Calculated properties

* yttrium monoaluminate (space group R$\bar{3}$c, #167): DFT-PBEsol length of lattice vector a 5.257 Å, lattice constant c 12.60 Å, density 5.417 g/cm3, mean NN distance 1.956 Å; vs experiment: YAlO3 (perovskite, Pnma): density 5.37 g/cm³ (single crystal)
* ordered CsBa$_{1.5}$Sr$_{1.5}$ (space group R3m, #160), -1% uniaxial strain along [0001]: DFT-PBE length of lattice vector a 7.242 Å, lattice constant c 35.13 Å, density 2.937 g/cm3, mean NN distance 4.372 Å, shortest center-to-vertex distance in the Cs coordination polyhedron 4.357 Å, longest Cs bond length in the first coordination shell 4.444 Å
* ZrGeTe4 (space group Cmc21): r2SCAN+D3(BJ) length of lattice vector a 4.006 Å, b 16.16 Å, lattice constant c 11.06 Å, density 6.256 g/cm3, mean NN distance 2.732 Å, shortest center-to-vertex distance in the Ge coordination polyhedron 2.682 Å; vs experiment: a = 3.979, b = 15.93, c = 10.996 Å (150 K, diffraction, on the paper's own axes)
* Ru$_2$BiRbO$_6$ (space group P4/mmm, #123): DFT-PBE length of lattice vector a 4.061 Å, lattice constant c 7.608 Å, density 7.843 g/cm3, mean NN distance 2.125 Å